First-principles data

Task: estimate the r²SCAN result for AuBrGaN [R3m].
Answer: volume 17.9 Å3/atom

Q: What does r²SCAN give for CuCo2BiO4 [C2/m] (at 20 GPa)?
A: The volume is 10.3 Å3/atom.

Task: estimate the GGA-PBE result for Li6NaSc [R-3m].
Answer: volume 22.2 Å3/atom

Q: What does SevenNet-l3i5 (machine-learned potential) give for CoNiPt2 [Cm]?
A: The volume is 13.4 Å3/atom.

Task: estimate the rev-vdW-DF2 result for PbSn5O6 [P4mm] (+3% biaxial strain in the (001) plane).
Answer: volume 18.9 Å3/atom

In the lab, HfN (Fm-3m) shows a volume of 11.53 Å³/atom (diffraction).
Q: What does GGA-PBE give for rock-salt HfN [Fm-3m]?
A: The volume is 11.7 Å3/atom.

Task: estimate the LDA result for HgPbSTe [R3m] (at 2 GPa).
Answer: volume 30.8 Å3/atom

Q: What does GGA-PBEsol give for CaNi2P2 [I4/mmm] (uniaxial strain ε = +3.6% along [001])?
A: The volume is 14.0 Å3/atom.

Experimentally, PtSb (P63/mmc) at ambient pressure has a volume of 20.20 Å³/atom (diffraction).
Task: estimate the LDA result for PtSb [P63/mmc] (at 7.5 GPa).
Answer: volume 19.3 Å3/atom

Q: What does PBE+D4 give for Ba4ClFP2 [C2/m] (+1% (010) biaxial strain)?
A: The volume is 33.4 Å3/atom.

Task: estimate the GGA-PBE result for Al2BaHfO6 [P4/mmm] (at 6 GPa).
Answer: volume 10.3 Å3/atom

Q: What does EAM (force field) give for WMoCo6 [P-6m2] (+3% uniaxial strain along [11-20])?
A: The volume is 12.3 Å3/atom.

Q: What does GGA-PBEsol give for Ge9Pb [C2]?
A: The volume is 19.7 Å3/atom.

Q: What does GGA-PBEsol give for GePt4Si [C2/m] (at 3 GPa)?
A: The volume is 15.6 Å3/atom.

Task: estimate the GGA-PBEsol result for B4GeZn [Pmmm] (at 3 GPa).
Answer: volume 9.3 Å3/atom

Q: What does PET-MAD-S 1.6 (machine-learned potential) give for GaIn4P3Sb2 [R3m] (+0.75% (0001) biaxial strain)?
A: The volume is 28.4 Å3/atom.